At the revPBE+D3 level, Be in P63/mmc shows a bulk modulus of 140 GPa. Experiment gives Be (P63/mmc) a bulk modulus of 112 GPa (polycrystal, 298 K).
At the evGW0 level, orthorhombic silicon diselenide (after r2SCAN+rVV10 structural relaxation) shows a theoretical minimum direct band gap of 3.93 eV.
According to rev-vdW-DF2, hexagonal nickel molybdenum oxide (Ni2Mo3O8) in No. 186 has a heat of formation of -1.67 eV/atom.
According to TASK, CdSb-type zinc monoarsenide (at the r²SCAN equilibrium geometry) has a theoretical minimum direct band gap of 1.43 eV.
According to AM05, Reuss's bound, as under hydrostatic pressure, orthorhombic Cd2SiO4 (cadmium orthosilicate) in No. 70 has a bulk modulus of 109 GPa. Experiment gives it a bulk modulus of 119.5 GPa (by diffraction, on a single crystal).
At the vdW-DF2 level, InNbO4 in P2/c shows a unit-cell parameter a of 4.951 Å, a length of lattice vector b of 5.973 Å, a lattice parameter c of 5.293 Å and a β angle of 91.01 °. In experiments on InNbO4 (P2/c), a = 4.836, b = 5.771, c = 5.144 Å (powder X-ray diffraction, on the paper's own axes).
According to DFT (r2SCAN), rutile magnesium fluoride (remark: of the electrons alone, at long wavelengths) has a refractive index n of 1.39 and a double refraction of 0.0106. Measurements on MgF2 (P42/mnm) find a refractive index of 1.38 (approximate) and a size of the birefringence of 0.012 (single crystal, at 589.3 nm).
At the revPBE+D3 level, Ta4AlC3 in P63/mmc (remark: without LO-TO splitting) shows a highest Γ-point phonon frequency of 739 1/cm. In the lab, Ta4AlC3 (P63/mmc) shows a highest zone-centre phonon of 685 cm⁻¹ (α, highest Raman-active mode, E1g, Raman spectroscopy).
At the r²SCAN0 level, hexagonal LiIO3 (lithium iodate) in No. 173 shows a clamped-ion dielectric permittivity ε(∞) of 3.13. In the lab, it shows an electronic permittivity of 3.06 (along c, measured optical dielectric tensor).
At the rVV10 level, zinc-blende indium antimonide shows a bulk modulus of 37 GPa. Experimentally, it has a bulk modulus of 46.9 GPa.
According to PBE+D3, stibnite Sb2S3 in Pnma (remark: without LO-TO splitting) has a highest Γ-point phonon frequency of 325 1/cm.
At the DFT (r2SCAN) level, TiFe in Pm-3m shows a c66 of 93.4 GPa.
At the PBE+U level, orthorhombic lithium magnesium vanadium oxide (LiMgVO4) in No. 63 shows an εs of 9.8. In experiments on it, the static permittivity is 9.1 (microwave dielectric measurement).
At the HSE06+D3 level, thio-LISICON Li4GeS4 shows a volume of 17.3 A^3/atom. In experiments on Li4GeS4 (Pnma), the volume is 18.59 Å³/atom (diffraction).
According to rev-vdW-DF2, monoclinic NbSe3 (niobium triselenide) in No. 11 has a net magnetic moment μ of 0.00 μB/atom.
According to hybrid DFT (HSE06), Rb2TeI6 in Fm-3m has a theoretical Eg of 1.96 eV. Experimentally, Rb2TeI6 (P4/mnc) has an optical gap of 1.46 eV (300 K, diffuse reflectance).
According to r²SCAN+rVV10, Cs3Nb2AsSe11 in Cc has a heat of formation of -0.90 eV/atom.
According to hybrid DFT (HSE06), monoclinic H4B2O4 (tetrahydroxydiboron) in No. 14 has a volume of 11.0 A^3/atom. When it is measured, the volume is 8.98 Å³/atom (273 K, diffraction).
At the DFT (PBE) level, monoclinic tungsten trioxide in No. 14 shows a heat of formation of -2.17 eV/atom. When WO3 (P21/c) is measured, the formation enthalpy is -2.1773 eV/atom (298 K, yellow form).
At the vdW-DF-cx level, hexagonal intermetallic Hf5Sn3 in No. 193 shows a heat of formation of -0.43 eV/atom.
According to HSEsol, CdSc2S4 in Fd-3m has a theoretical minimum direct band gap of 1.83 eV. Experimentally, it has a band gap of 2.3 eV (spinel).
According to B3LYP, SrAl2O4 in P21 has a unit-cell parameter a of 5.195 Å, a length of lattice vector b of 8.907 Å, a lattice parameter c of 8.538 Å and a β angle of 93.53 °. In experiments on it, a = 8.444, b = 8.822, c = 5.16 Å (298 K, powder diffraction, on the paper's own axes).
At the MS2 level, cubic FeAl2O4 (iron aluminate) in No. 227 shows a unit-cell parameter a of 8.133 Å. As measured, FeAl2O4 (Fd-3m) has a = 8.136 Å (spinel).
At the HSEsol level, Nb3Ir in Pm-3n shows a unit-cell parameter a of 5.099 Å. When it is measured, a = 5.139 Å (A15).
According to PBE+D3, Pd3P2S8 in P-3m1 has a heat of formation of -0.30 eV/atom.
At the r²SCAN+rVV10, corrected for spin-orbit coupling level, orthorhombic La4FeSb2S10 in No. 57 shows a heat of formation of -1.67 eV/atom.
According to CAM-B3LYP, KSb in P21/c (on the r2SCAN+rVV10 structure) has a theoretical Eg of 3.64 eV. As measured, it has a band gap of 0.9 eV.
According to rev-vdW-DF2, spinel Sn3N4 in Fd-3m has an effective isotropic shear modulus μ of 95.3 GPa, an orientation-averaged Young's modulus of 240 GPa, a Poisson's ratio of a randomly oriented polycrystal of 0.258, a c11 of 249 GPa, a c12 of 123 GPa and a c13 of 123 GPa. Experiment gives it a shear modulus of 64 GPa (γ, spinel, nanoindentation).
At the r²SCANh level, rutile NiF2 in P42/mnm shows a θ_Debye of 457 K. As measured, it has a Debye temperature of 459 K (single crystal, from elastic constants).
According to hybrid DFT (HSE06), perovskite lanthanum indate has a volume of 14.0 A^3/atom. Measurements on LaInO3 (Pnma) find a volume of 13.97 Å³/atom (295 K, diffraction).
According to r²SCAN0, cubic ScF3 (scandium fluoride) in No. 221 has a clamped-ion dielectric permittivity ε(∞) of 1.96.
At the HISS level, Ag2Nb(S2)(P2S6) in Pnma (on the r2SCAN structure) shows a theoretical Eg of 3.07 eV.